First-principles data

Calculations on CuHg2InTe4 (I-42m) with DFT-HSE06 yield a computed Eg of 0.48 eV. Calculations on Hf3ZnN (Cmcm) with DFT-r2SCAN yield a computed Eg of 0.00 eV. With DFT-HSE06, we obtain for Sr3Ca2LuAlSn5O18 (P2_1/m) a computed Eg of 4.19 eV. With DFT-r2SCAN, we obtain for TaWGe (P-62m) a computed Eg of 0.00 eV. Calculations on MgCoCrS4 (Imma) with DFT-HSE06 yield a computed Eg of 1.94 eV. With DFT-HSE06, we obtain for KTiO(NO3)3 (P2_1) a computed Eg of 4.21 eV. With DD-r2SCANH with spin-orbit coupling, we obtain for SeS (P3221) a computed Eg of 2.56 eV. Calculations on HfTi3O8 (Cm) with HSE06+D3 yield a computed Eg of 3.88 eV. Calculations on BeAlF5 (C2/c) with DFT-HSE06 yield a computed Eg of 10.67 eV. Calculations on Ca3As2O6 (P-1) with G0W0 with spin-orbit coupling yield a computed Eg of 5.86 eV. With DFT-HSE06, we obtain for Mg3Al2Sb4 (P-3m1) a computed Eg of 0.00 eV. Experiment gives MgSiAs2 (I-42d) an optical gap of 1.83 eV (at an unstated temperature). With DFT-r2SCAN, we obtain for MgSiAs2 (P4_12_12) a computed Eg of 1.39 eV. With DD-r2SCANH with spin-orbit coupling, we obtain for spinel MgGa2O4 (Fd-3m) a computed Eg of 6.69 eV. Calculations on Sn3Ge4Si (P-43m) with evGW0 yield a computed Eg of 0.50 eV. Calculations on Ti4V2O13 (C2/c) with DFT-HSE06 yield a computed Eg of 2.98 eV. Calculations on Ca4GeSi3N8 (P-4) with DFT-HSE06 yield a computed Eg of 5.31 eV. Calculations on ZnSe2O5 (Pbcn) with DFT-HSE06 yield a computed Eg of 4.41 eV. Calculations on Cs7GaAs2 (Immm) with DFT-r2SCAN yield a computed Eg of 0.00 eV. Calculations on Ba2PbTiO6 (Fm-3m) with an optimally tuned hybrid with spin-orbit coupling yield a computed Eg of 3.17 eV. Experiment gives GeO2 (P42/mnm) a band gap of 4.68 eV (rutile). With DFT-HSE06, we obtain for argutite (GeO2) a computed Eg of 3.74 eV. With DFT-HSE06, we obtain for AcAlO3 (Pm-3m) a computed Eg of 5.59 eV. Calculations on GaHf2(CN2)N3 (P-6m2) with DFT-HSE06 yield a computed Eg of 3.16 eV. With DFT-HSE06, we obtain for TaOF3 (I4/m) a computed Eg of 5.80 eV. With DD-r2SCANH with spin-orbit coupling, we obtain for YAlO3 (Pnma) a computed Eg of 8.63 eV. With DFT-HSE06, we obtain for CuHgAlTe3 (P222_1) a computed Eg of 1.17 eV. Calculations on Ag2CdO4 (I4_1/amd) with DD-r2SCANH with spin-orbit coupling yield a computed Eg of 1.99 eV. With r2SCAN+rVV10, we obtain for RbNbS2 (P6_3/mmc) a computed Eg of 0.75 eV. With DFT-HSE06, we obtain for Mg2Sb2Te5 (P-3m1) a computed Eg of 0.61 eV. With DFT-r2SCAN, we obtain for Ti2Co3Sn2 (R3m) a computed Eg of 0.00 eV. With DD-RSH-CAM, we obtain for CH2BN (Pmm2) a computed Eg of 7.66 eV. With DFT-r2SCAN, we obtain for GdB3O6 (R3c) a computed Eg of 4.90 eV. With DFT-PBEsol, we obtain for anti-ThCr2Si2-type La2BiO2 a computed Eg of 0.00 eV.